SOGGA predicts that tetragonal zinc lanthanum nitride ZnLa2N2 (space group I4/mmm) has a volume of 17.3 Å³/atom.
DFT-r2SCAN gives hexagonal Ba-Ni compound BaNi (space group P6_3/mmc) a volume of 27.1 Å³/atom.
SevenNet-l3i5 (machine-learned potential) predicts that La2Ag2O5 (space group C2/m) (-3% biaxial strain in the (100) plane) has a volume of 15.2 Å³/atom.
mBEEF predicts that tetragonal Rh-Zn compound Rh5Zn (space group P4/mmm) (+2.4% (001) biaxial strain) has a volume of 13.8 Å³/atom.
PET-MAD-S 1.6 (machine-learned potential) gives Zr6Al2P (space group P-62m) a volume of 20.5 Å³/atom.
r2SCAN+D4 predicts that tetragonal InBSb2 (space group P-4m2) (+2% axial strain in the [100] direction) has a volume of 25.8 Å³/atom.
DFT-PBEsol predicts that Al2B4As3P3 (space group Cm) (remark: doubtful: it relaxed to a cell whose proportions differ from the given one's by over 8%) has a volume of 15.3 Å³/atom.
BLYP gives tetragonal Mg-Mo-Cu compound MgMoCu2 (space group P4/mmm) a volume of 14.9 Å³/atom.
vdW-DF-C09 predicts that powellite (calcium molybdate) has a volume of 12.7 Å³/atom. Measurements on it find a volume of 12.99 Å³/atom (298 K, diffraction).
DFT-PBEsol gives cubic Nb-Ru-Ni-Al compound NbRuNiAl (space group F-43m) a volume of 13.9 Å³/atom.
DFT-HSE06 gives monoclinic aluminum indium gallium arsenide Al2InGa2As5 (space group Cm) (+2.4% (010) biaxial strain) a volume of 24.8 Å³/atom.
DFT-PBEsol predicts that MgLa2InN (space group P4/mmm) has a volume of 23.2 Å³/atom.
PBEsol0 predicts that trigonal K6O2S (space group P-31m) (at a pressure of 1.5 GPa) has a volume of 27.6 Å³/atom.
mBEEF predicts that tetragonal Al-Sn compound Al4Sn (space group I4/m) has a volume of 18.2 Å³/atom.
MACE-MPA-0 (machine-learned potential) gives tetragonal Ba-Ag-Ga compound BaAgGa3 (space group I4mm) a volume of 23.6 Å³/atom.
DFT-r2SCAN gives hexagonal Ru6GeSi2 (space group P-6) a volume of 13.7 Å³/atom.